## calcium hexafluoroplatinate(IV) (CaPtF<sub>6</sub>) in R-3, no. 148
DFT-HSE06 results
remark: doubtful: it relaxed to a cell whose proportions differ from the given one's by over 8%
calculated largest eigenvalue gap in the neighborhood of the Fermi level: 5.029 eV
calculated energy of the lowest unoccupied state relative to the highest occupied state: 5.029 eV

## CuC<sub>4</sub>N<sub>2</sub>H<sub>4</sub>Cl<sub>2</sub>, 2D sheet
DFT-HSE06 results
calculated largest eigenvalue gap in the neighborhood of the Fermi level: 3.094 eV
calculated energy of the lowest unoccupied state relative to the highest occupied state: 3.094 eV
highest spin moment of any atom: 0.687 μB

## As<sub>6</sub>Ga<sub>4</sub>In<sub>3</sub>P in R3m, no. 160
PBE0 results
calculated largest eigenvalue gap in the neighborhood of the Fermi level: 1.220 eV
calculated energy of the lowest unoccupied state relative to the highest occupied state: 1.220 eV

## Ba3SrNb2O9 in P-3m1, Sn substituting for Nb, 1 in 4
DFT (LDA) results
calculated largest eigenvalue gap in the neighborhood of the Fermi level: 2.715 eV
calculated energy of the lowest unoccupied state relative to the highest occupied state: 0.000 eV

## ordered In<sub>0.125</sub>Ga<sub>0.875</sub>P<sub>0.25</sub>As<sub>0.75</sub> in Cm, no. 8
optB88-vdW results
calculated largest eigenvalue gap in the neighborhood of the Fermi level: 0.208 eV
calculated energy of the lowest unoccupied state relative to the highest occupied state: 0.208 eV

## As<sub>5</sub>GaIn<sub>5</sub>Sb in Cm, no. 8, neutral lithium interstitial, cell size N<sub>atoms</sub> = 36
DFT-HSE06 results
calculated largest eigenvalue gap in the neighborhood of the Fermi level: 0.347 eV
calculated energy of the lowest unoccupied state relative to the highest occupied state: 0.000 eV

## As<sub>5</sub>Ga<sub>6</sub>Sb in Pm, no. 6, aluminum dopant on a gallium site (site 2 of 6), 1/24 substitution
DD-PBE0 results
calculated largest eigenvalue gap in the neighborhood of the Fermi level: 0.455 eV
calculated energy of the lowest unoccupied state relative to the highest occupied state: 0.455 eV

## BaF<sub>6</sub>MnZn in P312, no. 149, neutral xenon interstitial, cell size N<sub>atoms</sub> = 27
CAM-B3LYP results
calculated largest eigenvalue gap in the neighborhood of the Fermi level: 8.030 eV
calculated energy of the lowest unoccupied state relative to the highest occupied state: 8.030 eV
total spin moment per cell: 15 μB
highest spin moment of any atom: 4.615 μB

## O<sub>8</sub>Pb<sub>2</sub>Ti<sub>3</sub> in P-1, no. 2, gallium dopant on a lead site, 1/4 substitution
DFT-HSE06 results
calculated largest eigenvalue gap in the neighborhood of the Fermi level: 1.934 eV
calculated energy of the lowest unoccupied state relative to the highest occupied state: 1.515 eV
total spin moment per cell: 1 μB
highest spin moment of any atom: 0.651 μB

## AgBr<sub>4</sub>Cs<sub>5</sub> in I4/mmm, no. 139, potassium dopant on a cesium site (next to 6 Br), doped with 10% potassium
DFT (LDA) results
calculated largest eigenvalue gap in the neighborhood of the Fermi level: 1.328 eV
calculated energy of the lowest unoccupied state relative to the highest occupied state: 1.328 eV

## BiCa<sub>2</sub>O<sub>6</sub>Sb in R3, no. 146, neutral bismuth interstitial, cell size N<sub>atoms</sub> = 40
DFT-PBEsol results
remark: doubtful
calculated largest eigenvalue gap in the neighborhood of the Fermi level: 0.983 eV

## M'-yttrium orthotantalate in P2/c, no. 13, gadolinium dopant on a tantalum site, 1/4 substitution
DFT-HSE06 results
calculated largest eigenvalue gap in the neighborhood of the Fermi level: 3.676 eV
calculated energy of the lowest unoccupied state relative to the highest occupied state: 1.720 eV
total spin moment per cell: 5 μB
highest spin moment of any atom: 6.819 μB
lab value: undoped YTaO4 (P2/c): band gap 5.1 eV (powder, absorption edge and luminescence excitation)

## FeI<sub>12</sub>Y<sub>7</sub> in R-3, no. 148, zirconium dopant on an yttrium site (6-fold site), 1/14 substitution
r2SCAN0 results
remark: doubtful
calculated largest eigenvalue gap in the neighborhood of the Fermi level: 0.653 eV

## Ga<sub>2</sub>N<sub>4</sub>ScY in P2/m, no. 10, neutral nitrogen on the scandium site, cell size N<sub>atoms</sub> = 32
DFT-r2SCAN results
calculated largest eigenvalue gap in the neighborhood of the Fermi level: 1.781 eV
calculated energy of the lowest unoccupied state relative to the highest occupied state: 1.781 eV

## Cl<sub>7</sub>Mo<sub>2</sub>O<sub>2</sub>Tl in P-1, no. 2, antimony dopant on a molybdenum site (5-fold site), 1/8 substitution
DFT-HSE06 results
remark: doubtful
calculated largest eigenvalue gap in the neighborhood of the Fermi level: 2.292 eV

## O1-NiO2 in P-3m1, Pd substituting for Ni, 1 in 18
r2SCANh results
calculated largest eigenvalue gap in the neighborhood of the Fermi level: 2.179 eV
calculated energy of the lowest unoccupied state relative to the highest occupied state: 2.179 eV

## Al6PAs5 in C222
DFT-HSE06 results
calculated largest eigenvalue gap in the neighborhood of the Fermi level: 2.030 eV
calculated energy of the lowest unoccupied state relative to the highest occupied state: 2.030 eV

## SrCuInS3 in Cmcm
DFT-HSE06 results
calculated largest eigenvalue gap in the neighborhood of the Fermi level: 1.706 eV
calculated energy of the lowest unoccupied state relative to the highest occupied state: 1.706 eV

## germanium (Ge) in P-3m1, no. 164
r2SCAN50 results
remark: doubtful: the run may have ended in a false, metastable or unconverged electronic or spin state
calculated largest eigenvalue gap in the neighborhood of the Fermi level: 0.499 eV
calculated energy of the lowest unoccupied state relative to the highest occupied state: 0.499 eV

## AuNaPbTe<sub>2</sub> in P-1, no. 2
DFT-HSE06 results
calculated largest eigenvalue gap in the neighborhood of the Fermi level: 1.543 eV
calculated energy of the lowest unoccupied state relative to the highest occupied state: 1.543 eV

## CdCsCuSe<sub>2</sub> in Cmme, no. 67
r2SCAN+rVV10 results
calculated largest eigenvalue gap in the neighborhood of the Fermi level: 2.103 eV
calculated energy of the lowest unoccupied state relative to the highest occupied state: 2.103 eV

## CsFeO<sub>8</sub>S<sub>2</sub> in P-3, no. 147, neutral sulfur vacancy, cell size N<sub>atoms</sub> = 36
DFT-r2SCAN results
remark: not the ground state; doubtful: two programs disagree under PBEsol
calculated largest eigenvalue gap in the neighborhood of the Fermi level: 1.095 eV
calculated energy of the lowest unoccupied state relative to the highest occupied state: 1.095 eV

## Cl<sub>6</sub>InSb in P312, no. 149
RS-DDH results
calculated largest eigenvalue gap in the neighborhood of the Fermi level: 4.609 eV
calculated energy of the lowest unoccupied state relative to the highest occupied state: 4.609 eV

## Ba<sub>2</sub>Ga<sub>4</sub>PSe<sub>7</sub> in P1, no. 1, middle impurity pair
DFT-PBEsol results
calculated largest eigenvalue gap in the neighborhood of the Fermi level: 1.111 eV
calculated energy of the lowest unoccupied state relative to the highest occupied state: 1.111 eV